Computed values

Compound & Space group & Theory & Remark & Bulk modulus [GPa] & lab value \\
\hline
NaLi$_{2}$TlTe$_{3}$ & P4/mmm, tetragonal & PBEsol & - & 29 & - \\
Mn$_{2}$Fe$_{3}$ & C2/m, monoclinic & MACE-MPA-0 (machine-learned potential) & - & 95 & Mn2Fe3 (alloy, Fm-3m): bulk modulus 123 GPa (293 K, ultrasonic pulse-echo overlap) \\
ZnCd$_{2}$Hg$_{3}$Te$_{6}$ & P1, triclinic & MACE-MPA-0 (machine-learned potential) & - & 35 & - \\
SnGe$_{2}$N$_{4}$ & I$\bar{4}$2d, tetragonal & PBEsol & - & 139 & - \\
W$_{2}$GeSi$_{3}$ & P4mm, tetragonal & PBE & - & 206 & - \\
MgO & F$\bar{4}$3m, cubic & r2SCAN & - & 126 & MgO (periclase, Fm-3m): bulk modulus 163 GPa (adiabatic) \\
CdHg3Te4 & P-43m & PBE+D3 & - & 39 & - \\
Ta$_{2}$AsP & Imm2, orthorhombic & PET-OMat-S (machine-learned potential) & - & 190 & - \\
AsP$_{3}$ & R$\bar{3}$m, rhombohedral & PBE+D3(BJ) & doubtful: differences from other cells or methods may come from unequal k-meshes, smearings or other settings & 61 & - \\
TaCo$_{2}$Ag & P4/mmm, tetragonal & MACE-MPA-0 (machine-learned potential) & - & 209 & - \\
Mg$_{5}$Al$_{3}$ & C2, monoclinic & PET-MAD-S 1.6 (machine-learned potential) & - & 51 & - \\
MnFeNi$_{2}$ & I$\bar{4}$m2, tetragonal & MACE-MPA-0 (machine-learned potential) & not the ground state & 159 & - \\